Compound	Space group	Case	Functional	Calculated VBM–CBM gap [eV]	lab value
magnesium germanium nitride	R-3m, #166	-1% equibiaxial strain in (0001)	HSE06@PBE	3.71	MgGeN2 (Pna21): band gap = 4.28 eV (film, optical transmittance)